DFT results

monoclinic SnZnAg2S3Te (#8) (50% unlike-species pairs, Cm ordering) was studied in MS-PBEl, where its calculated band gap E_g equals 0.00 eV.
triclinic C11H15AuCl2N2O2 (#1) was studied in rVV10 (remark: doubtful: the cell isn't fully relaxed), where its calculated band gap E_g equals 1.36 eV.
Within vdW-DF, monoclinic Y2C3N6 (#12) (ε_biax = -2.4% in the (001) plane) is found to have a calculated band gap E_g of 2.40 eV.
Within DFT-HSE06, trigonal Cd3Pb3SSe5 (#156) is found to have a calculated band gap E_g of 0.92 eV.
Within HSE06+D3(BJ), C4Cl3CoO4Ge (R3) (on the lattice of C4Cl3CoO4Si) is found to have a calculated band gap E_g of 4.64 eV.
Within DD-PBE0, cubic thallium cadmium fluoride is found to have a calculated band gap E_g of 6.34 eV.
Within DFT-PBEsol, TaRuGe (P-6m2) is found to have a calculated band gap E_g of 0.00 eV.
Within DFT-HSE06, NaCu3S2 (R-3m) (remark: doubtful) is found to have a calculated band gap E_g of 0.85 eV.
orthorhombic Y4AsSb2Se (#74) (62% unlike-species pairs, Imma ordering) was studied in HISS, where its calculated band gap E_g equals 0.00 eV.
Within PBEsol+DMFT, MnCo2Bi3S6 (C2/m) is found to have a calculated band gap E_g of 0.00 eV.
Within DFT-HSE06, orthorhombic ZnCaPbS3 (#63) is found to have a calculated band gap E_g of 2.89 eV.
In experiments on unstrained CuScO2 (3-layer polytype, R-3m), the optical gap is 3.88 eV (powder, UV-vis absorption spectra). delafossite CuScO2 (#166) (ε_biax = +1.5% in the (0001) plane) was studied in DFT-HSE06, where its calculated band gap E_g equals 3.66 eV.
As measured, Bi2Te3 (rhombohedral) has a band gap of 0.15 eV (approximate). monoclinic bismuth(III) telluride (#5) was studied in evGW0@r2SCAN, where its calculated band gap E_g equals 0.88 eV.
orthorhombic K3NaAg2SbBi (#44) was studied in DFT-HSE06, where its calculated band gap E_g equals 1.31 eV.
orthorhombic C3Si (#51) (ε_biax = +4.5% in the (001) plane) was studied in DFT-HSE06, where its calculated band gap E_g equals 1.64 eV.
cubic SiC2N4 (#224) (+3.6% biaxial (111) strain at constant perpendicular cell length) was studied in DFT-HSE06, where its calculated band gap E_g equals 5.49 eV.
C8H6Se2 (P21/c) was studied in optB88-vdW, where its calculated band gap E_g equals 2.29 eV.
Within DFT-HSE06, Co6TiSi4 (P-6m2) (at 8 GPa) is found to have a calculated band gap E_g of 0.00 eV.
Sc2OS2 (P4/nmm) was studied in SCAN (remark: doubtful: the gap is so narrow that the bands may be crossed or inverted), where its calculated band gap E_g equals 0.05 eV.
tetragonal AlCoRuV (#99) (with the lattice vectors of VRuCoGa) was studied in DFT-HSE06, where its calculated band gap E_g equals 0.00 eV.
orthorhombic In6Pd2Ni2Ca (#38) was studied in HISS, where its calculated band gap E_g equals 0.00 eV.
Within DFT-r2SCAN, rhombohedral Mn3CdSe2Te2 (#160) (at 1 GPa) (remark: not the ground state) is found to have a calculated band gap E_g of 0.25 eV.
Within DFT-PBEsol, tetragonal Cu2Ni5Mn (#139) (at 8 GPa) is found to have a calculated band gap E_g of 0.00 eV.
monoclinic LuSr2AsO6 (#12) was studied in HLE16, where its calculated band gap E_g equals 3.71 eV.